{"formula": "MgZnBeTe₃", "sg": "No. 169", "xc": "HSE06", "calculated direct gap Eg^dir [eV]": 2.97, "bandgap calculated with spin–orbit coupling (SOC) [eV]": 2.66}
{"formula": "rock-salt SnTe", "experimental value": "band gap 0.2 eV", "xc": "HSE06", "calculated direct gap Eg^dir [eV]": 0.17, "bandgap calculated with spin–orbit coupling (SOC) [eV]": 0.07}
{"formula": "Sr₂HgTiV₂O₁₀", "sg": "No. 2", "xc": "B3LYP", "calculated direct gap Eg^dir [eV]": 4.43, "mass density [g/cc]": 4.85, "E_hull (compound itself excluded from the hull) [meV/atom]": 41}
{"formula": "MgGeWN₄", "sg": "No. 146", "xc": "HSE06", "calculated direct gap Eg^dir [eV]": 3.66, "bandgap calculated with spin–orbit coupling (SOC) [eV]": 3.65}
{"formula": "Cs₁₈Br₁₉", "sg": "No. 2", "xc": "HSE06", "calculated direct gap Eg^dir [eV]": 2.75}
{"formula": "LiAgF₄", "sg": "No. 14", "xc": "HSE06", "calculated direct gap Eg^dir [eV]": 3.38, "bandgap calculated with spin–orbit coupling (SOC) [eV]": 3.17}
{"formula": "CaZnPbAs₂", "sg": "No. 164", "xc": "HSE06", "calculated direct gap Eg^dir [eV]": 0.50}
{"formula": "FrRbS", "sg": "No. 194", "xc": "HSE06", "calculated direct gap Eg^dir [eV]": 2.99, "bandgap calculated with spin–orbit coupling (SOC) [eV]": 2.97}
{"formula": "Cs2SrI4", "sg": "Pbam", "xc": "HSE06", "calculated direct gap Eg^dir [eV]": 4.69}
{"formula": "TeO₃", "sg": "No. 11", "experimental value": "TeO3 (VF3-type rhombohedral (phase I, beta-TeO3), R-3c): band gap 3.25 eV (powder)", "xc": "HSE06", "calculated direct gap Eg^dir [eV]": 2.89, "bandgap calculated with spin–orbit coupling (SOC) [eV]": 2.87}
{"formula": "Cd₃S₂Cl₂", "sg": "No. 199", "xc": "HSE06", "calculated direct gap Eg^dir [eV]": 3.42, "bandgap calculated with spin–orbit coupling (SOC) [eV]": 3.37}
{"formula": "InGeSiAs", "sg": "No. 9", "xc": "HSE06", "calculated direct gap Eg^dir [eV]": 1.09}
{"formula": "BaLaAlO₄", "sg": "No. 19", "xc": "HSE06", "calculated direct gap Eg^dir [eV]": 6.07}
{"formula": "Sc5HfTaN8", "sg": "Immm", "xc": "r2SCAN", "calculated direct gap Eg^dir [eV]": 0.29}
{"formula": "Gd4Si3O12", "sg": "I-43d", "experimental value": "Gd4Si3O12 (hexagonal, P63/m): density 6.29 g/cm³", "xc": "HSE06", "calculated direct gap Eg^dir [eV]": 6.09, "mass density [g/cc]": 5.82, "E_hull (compound itself excluded from the hull) [meV/atom]": 62}
{"formula": "NaBC", "sg": "No. 194", "xc": "HSE06", "calculated direct gap Eg^dir [eV]": 1.47}